{"compound": "ZrFe2Si2", "space_group": "I4/mmm, no. 139", "method": "r2SCAN meta-GGA", "formation energy [eV per atom]": -0.6}
{"compound": "Ti2Cd3", "space_group": "P-3m1, no. 164", "system": "face: (0 0 1)", "method": "r²SCAN+rVV10, with faces that a learned potential relaxed and DFT didn't", "E_form of a 5 nm particle from MLFF-relaxed slabs not re-relaxed in DFT [eV per atom]": 0.194}
{"compound": "Zr2TlPbP", "space_group": "P3m1, no. 156", "method": "r²SCAN+rVV10", "density [g cm⁻³]": 8.87, "energy above the convex hull of competing phases [meV per atom]": 172, "cohesive energy (E_coh) [eV per atom]": 4.83, "N(EF) [per eV per atom]": 0.60}
{"compound": "CsLiO", "space_group": "P4/nmm, no. 129", "method": "HSE06+D3", "theoretical band gap [eV]": 4.0}
{"compound": "β-Li3PO4", "method": "PET-OMat, on slabs that it relaxed and DFT didn't", "weighted surface energy of the Wulff shape (slabs relaxed by MLIP only) [J m-2]": 0.54, "Wulff area fraction of the predominant crystal form, from slabs optimized solely with a machine-learned interatomic potential [%]": 56, "flatness of the equilibrium crystal shape from slabs relaxed only with a machine-learned interatomic potential": 1.14, "elongation of the equilibrium crystal shape from slabs relaxed only with a machine-learning interatomic potential": 1.64, "Wulff particle sphericity Ψ (slabs relaxed by MLFF only)": 0.84}
{"compound": "Pt-terminated Pt/Ni bilayer supported on Ru(0001) at T = 150 °C", "method": "Our DFT code (PBE)", "minimum exchange energy with the second layer [eV]": 0.33, "ν(M–CO) of atop CO [cm^-1]": 472, "desorption T [K]": 375, "coverage of CO [ML]": 0.25}
{"compound": "ThIr3Sn2(0001) surface", "space_group": "P6/mmm, no. 191", "method": "r²SCAN+rVV10", "work function [eV]": 4.2}
{"compound": "Cs2PaF7", "space_group": "C2/c, no. 15", "method": "r2SCAN meta-GGA", "volume per atom [Å³/atom]": 18, "measured": "volume = 18.07 Å³/atom (100 K, diffraction)"}
{"compound": "LaRu2", "space_group": "P63/mmc", "method": "DFT (PBE)", "density [g cm⁻³]": 9.89, "energy above the convex hull of competing phases [meV per atom]": 14, "cohesive energy (E_coh) [eV per atom]": 6.03, "N(EF) [per eV per atom]": 1.11}
{"compound": "chalcopyrite CuGaSe2", "method": "HSE06+D3", "formation energy [eV per atom]": -0.6, "measured": "formation enthalpy = -316.6 kJ/mol"}
{"compound": "threefold F beside Si in HfO2, 6 nm on 3 nm of SiO2", "method": "VASP (PBEsol, Makov-Payne)", "E_bind [eV]": 0.346, "MW [V]": 2.68, "common logarithm of the retention lifetime in seconds": 3.11, "base-10 logarithm of the erase time t_erase in s": -4.28}
{"compound": "GaAs doped to 10^18.45 cm⁻³ with zinc, grown at 600 °C in 10^−1 bar of hydrogen with the anion chemical potential a fraction 0.45 of the way from the anion-poor to the anion-rich limit, and subsequently annealed at 550 °C", "method": "HSE (33% exact exchange) defect energies in mass action", "log10 of the free hole concentration p in cm⁻³": 18.45, "dopant supersaturation [eV]": -0.352}